## SrMgAsH (P3m1)
DFT-r2SCAN results
calculated minimum direct band gap: 2.837 eV

## MgNiZn (Imma), on the lattice of MgIrZn
DFT-r2SCAN results
electronic DOS in a window of about ±0.2 eV centered on the Fermi energy: 0.418 states/eV per atom
free-carrier plasma energy averaged over all directions: 5.072 eV
orientation-averaged ρλ product: 12.49 10⁻¹⁶ Ω m²

## sodium cesium niobium oxide Na2CsNbO4 (I-42m)
GAM results
G_Hill: 18.17 GPa
aggregate Young's modulus Y (VRH): 46.80 GPa
single-crystal elastic constant C11: 73.48 GPa
single-crystal elastic constant C12: 28.10 GPa
single-crystal elastic constant C13: 23.53 GPa

## ordered Mo0.4W0.6C (Amm2)
DFT-HSE06 results
remark: doubtful: it includes the strain energy of another functional's geometry
ΔHf: -0.20 eV/atom

## Cd2Mg3S2Te3 (R3m), +2% equibiaxial strain in (0001)
rSCAN results
calculated band gap: 1.11 eV

## mercury beryllium zinc sulfide HgBeZn2S4 (R3m)
DFT-HSE06 results
calculated minimum direct band gap: 2.033 eV
hole effective mass (harmonic mean over directions): 0.559 m₀

## aluminum indium gallium arsenide Al2InGa2As5 (Cm), +1.2% equibiaxial strain in (010)
DFT-PBEsol results
remark: without LO-TO splitting
highest optical phonon frequency at Γ: 348 cm^-1

## ScZn3InO6 (R3m)
SevenNet-l3i5+D3(BJ) (machine-learned potential) results
atomic volume: 12.7 Å³/atom

## SnGeSi4 (P3m1), +0.8% [0001] uniaxial strain
DFT-r2SCAN results
lowest Γ-point phonon frequency excluding acoustic modes (imaginary reported as negative): 42.61 cm^-1

## Cd2Hg4Se5S (Cm)
DFT-r2SCAN results
atomic volume: 28.7 Å³/atom

## Sn2Ge3Se6 (C2)
HSE03 results
electronic DOS in a window of about ±0.4 eV centered on the Fermi energy: 0.161 states/eV per atom

## Cs2Sn2O3 (R-3m)
DFT-r2SCAN results
hole effective mass (harmonic mean over directions): 0.266 m₀

## ScZrPSe (R3m)
DFT-HSE06 results
electronic DOS in a window of about ±0.2 eV centered on the Fermi energy: 0.201 states/eV per atom
mean Fermi speed: 3.767 10⁵ m/s

## palmierite-type Sr3V2O8, -2.4% equibiaxial strain in (0001)
DD-RSH-CAM results
calculated band gap: 7.19 eV
experimental value: unstrained Sr3V2O8 (R-3m): band gap 3.45 eV (powder, 295 K, UV-visible diffuse reflectance)

## zirconium tantalum carbide Zr3TaC (Pm-3m)
LDA+SOC results
remark: without LO-TO splitting
highest optical phonon frequency at Γ: 547 cm^-1

## Mo2RhAl (Pmmm)
DFT-PBEsol results
electronic DOS in a window of about ±0.2 eV centered on the Fermi energy: 0.596 states/eV per atom
mean Fermi speed: 4.094 10⁵ m/s
G_Hill: 64.35 GPa
aggregate Young's modulus Y (VRH): 177.1 GPa
νH: 0.376
speed of sound (longitudinal, polycrystalline): 5.941 km s⁻¹

## sodium indium gallium iodide NaIn2GaI4 (P2/m), -0.75% [001] uniaxial strain
DFT-r2SCAN results
lowest Γ-point phonon frequency excluding acoustic modes (imaginary reported as negative): 23.84 cm^-1
relative permittivity εr (electronic contribution, averaged over directions): 5.992
zero-frequency electronic refractive index (directional average): 2.448

## Sr-Ca-Pt-Zn compound SrCaPt3Zn (R3m)
DFT-r2SCAN results
atomic volume: 19.1 Å³/atom

## platinum silicide Pt2Si (Fm-3m)
vdW-DF3-opt1 results
calculated band gap: 0.00 eV

## Ba2La4S5O3 (Cm)
DFT-r2SCAN results
relative permittivity εr (electronic contribution, averaged over directions): 4.513
zero-frequency electronic refractive index (directional average): 2.124

## Nb4CP2N (P-3m1)
DFT-PBEsol results
single-crystal elastic constant C33: 389.2 GPa
single-crystal elastic constant C44: 185.5 GPa
νH: 0.272
speed of sound (longitudinal, polycrystalline): 7.569 km s⁻¹
polycrystalline shear wave velocity: 4.237 km s⁻¹
θD from elastic constants: 593.8 K

## ordered W0.5Mo0.5 (P42/mmc)
DFT-r2SCAN results
electron-phonon resistivity at 300 K: 16.7 micro-ohm cm

## orthorhombic PtSi, +1% [001] uniaxial strain
DFT-HSE06 results
atomic volume: 15.0 Å³/atom
experimental value: unstrained PtSi (Pnma): volume 14.95 Å³/atom (diffraction)

## GaAl4As2Sb3 (I-4m2)
PET-OMAD-S (machine-learned potential) results
remark: without LO-TO splitting
highest optical phonon frequency at Γ: 346 cm^-1

## chromium gold telluride CrAuTe4 (P2/m)
DFT-PBEsol results
remark: not the ground state
atomic volume: 26.1 Å³/atom

## Au2HgSiTe4 (I-42m)
DFT-PBEsol results
atomic volume: 30.2 Å³/atom

## Zn-Zr-Sn compound ZnZr6Sn (P-6m2)
DFT-PBEsol results
single-crystal elastic constant C33: 190.4 GPa
single-crystal elastic constant C44: 43.60 GPa
νH: 0.322
speed of sound (longitudinal, polycrystalline): 4.744 km s⁻¹
polycrystalline shear wave velocity: 2.430 km s⁻¹
θD from elastic constants: 294.8 K

## Ca2LaTaSe6 (R-3)
DFT-PBEsol results
single-crystal elastic constant C13: 42.97 GPa
single-crystal elastic constant C33: 76.56 GPa
single-crystal elastic constant C44: 29.49 GPa
νH: 0.313
speed of sound (longitudinal, polycrystalline): 4.048 km s⁻¹
polycrystalline shear wave velocity: 2.113 km s⁻¹

## indium gallium aluminum phosphide In2Ga3AlP6 (Pmm2)
DFT-r2SCAN results
ΔHf: -0.49 eV/atom

## AgSc2AsSe2 (I-4m2)
DD-RSH-CAM results
calculated band gap: 2.38 eV

## Ti2Ni3 (C2/m)
DFT-PBEsol results
remark: without LO-TO splitting
highest optical phonon frequency at Γ: 299 cm^-1

## hafnium titanium tungsten carbide HfTiWC2 (R3m)
DFT-r2SCAN results
atomic volume: 12.5 Å³/atom